Calculated properties

| compound | symmetry | system | method | remark | result | experiment |
|---|---|---|---|---|---|---|
| GaInSb2 | P3m1 | - | SevenNet-0+D3(BJ) (machine-learned potential) | - | incompressibility 42 GPa | - |
| (1 1 1) L12 Cu3Pd surface | Pm-3m | 10.6 Å thin film | PBE | - | WF 4.87 eV | - |
| Hf3S5Se | Cm | 2D form, 1-layer-thick film | HSE06@PBE | - | theoretical E_gap 1.82 eV | bulk Hf3S5Se (alloy, P-3m1): band gap 1.73 eV (300 K, optical absorption edge) |
| TiMo2 | Fmmm | (010) surface, 6.9 Å film | r2SCAN+rVV10 | doubtful: it includes the strain energy of another functional's geometry | surface energy σ 2.94 J m-2 | - |
| O9ReW2 | P-3m1 | - | PBEsol | - | near-Fermi-level density of states (DOS, window half-width ≈ 0.4 eV) 0.135 states/eV per atom; enthalpy of mixing ΔH_mix from the Pm-3m end members ReO3 and WO3 -3.208 meV per atom | - |
| Zn2SnGeS6 | R3 | - | revTPSS | doubtful: it includes the strain energy of another functional's geometry | enthalpy of mixing ΔH_mix from the R3c end members ZnSnS3 and ZnGeS3 5.769 meV per atom | - |
| Al5PtW2 | P4/mmm | Zn dopant on an Al site (next to 8 Al and 4 W), on 1 of 20 sublattice sites | PBEsol | doubtful: the average over energy may be far from the value at the Fermi level itself, and can even change the other way | near-Fermi-level density of states (DOS, window half-width ≈ 0.4 eV) 0.515 states/eV per atom | - |
| GaInSSe | - | As dopant on a S site in a sheet, on 1 of 9 sublattice sites | PBE | doubtful | net spin magnetization integrated over the cell 1 Bohr magnetons | - |
| (1 0 0) GeSc2Se2Te2 surface | Imm2 | 8.6 Å thin film | rVV10 | - | ionization energy 4.74 eV | - |
| Ca3F8Pb | P4/mmm | Bi dopant on a Pb site, on 1 of 4 sublattice sites | PBE | - | length of lattice vector a 3.947 Å; cell parameter along the c axis 11.48 Å; mean dopant-site bond length (CN = 8) 2.524 Å; change in average atomic volume -0.222 % | - |
| Pd2Ni3 | C2/m | - | PBE | - | net spin moment 0.55 μ_B/atom | - |
| In3O6Sc | R3 | Cd dopant on an In site (site 2 of 3), with 16.7% cadmium | mBJ | - | theoretical largest energy gap near the Fermi level 3.368 eV; theoretical gap between the highest occupied and lowest unoccupied levels 0.000 eV | - |